Computed values

At the r2SCAN+D3(BJ) level, WMoP2I2 in Pmc2_1 shows an a-axis length of 3.434 angstrom, a unit cell dimension b of 12.69 angstrom, a c-axis lattice parameter of 6.181 angstrom, a crystal density of 7.341 g/cm³, an average nearest-neighbor distance of 2.523 angstrom and an average distance from W to its 8 nearest neighbors of 2.699 angstrom.
At the PBE+D3(BJ) level, TaWS2Se2 in P-6m2 shows an a-axis length of 3.282 angstrom and a c-axis lattice parameter of 12.40 angstrom.
At the GGA-PBE level, VNbC2 in R-3m shows an a-axis length of 3.075 angstrom and a c-axis lattice parameter of 14.89 angstrom.
At the GGA-PBEsol level, GaAlP2 in Pm shows an a-axis length of 7.720 angstrom, a unit cell dimension b of 3.860 angstrom, a c-axis lattice parameter of 10.89 angstrom, a crystal density of 3.246 g/cm³, an average nearest-neighbor distance of 2.360 angstrom and a β (conventional cell) of 90.00 degrees.
At the GGA-PBEsol level, SrTiGeO5 in P2_1/c shows an a-axis length of 6.789 angstrom, a unit cell dimension b of 9.048 angstrom and a c-axis lattice parameter of 7.223 angstrom. Measurements on it find a = 6.785 Å (298 K, powder X-ray diffraction, on the paper's own axes).
At the rev-vdW-DF2 level, Ga substituting for Pt in SnPtS4 in P3m1 (1 in 4) shows an a-axis length of 3.629 angstrom, a c-axis lattice parameter of 10.89 angstrom, a doped-site bond distance d_avg, averaged over the 6 nearest neighbours of 2.492 angstrom and a lattice volume change on a per-atom basis of -1.901 %.
At the GGA-PBE level, TiMo2Si6 in C222 shows an a-axis length of 4.703 angstrom, a unit cell dimension b of 8.096 angstrom, a c-axis lattice parameter of 6.492 angstrom, a crystal density of 5.485 g/cm³, an average nearest-neighbor distance of 2.530 angstrom and a shortest interatomic contact of 2.513 angstrom.
At the GGA-PBEsol level, HfPtSi2 in Pmn21 shows an a-axis length of 4.073 angstrom, a unit cell dimension b of 5.697 angstrom and a c-axis lattice parameter of 5.245 angstrom.
At the GGA-PBE level, N substituting for O (site 3 of 4) in LaAgHf2O6 in Pmn21 (1 in 24) shows an a-axis length of 8.223 angstrom, a unit cell dimension b of 5.857 angstrom, a c-axis lattice parameter of 5.684 angstrom, a doped-site bond distance d_avg, averaged over the 2 nearest neighbours of 2.156 angstrom and a lattice volume change on a per-atom basis of 0.417 %.
According to GGA-PBE, zinc-blende FeN in F-43m (remark: doubtful) has an a-axis length of 4.250 angstrom, a crystal density of 6.044 g/cm³, an average nearest-neighbor distance of 1.840 angstrom and a shortest interatomic contact of 1.840 angstrom. In experiments on FeN (F-43m), a = 4.307 Å (zincblende).
At the GGA-PBEsol level, Si substituting for Al in fluorite-type PtAl2 in Fm-3m (1 in 16) shows an a-axis length of 5.883 angstrom, a doped-site bond distance d_avg, averaged over the 4 nearest neighbours of 2.493 angstrom and a lattice volume change on a per-atom basis of -0.664 %.
At the r2SCAN meta-GGA level, a mercury substitutional on indium in InGaScSb3 in I4mm (1/5 substitution) shows an a-axis length of 4.024 angstrom, a c-axis lattice parameter of 20.03 angstrom, a doped-site bond distance d_avg, averaged over the 5 nearest neighbours of 3.040 angstrom and a lattice volume change on a per-atom basis of -0.330 %.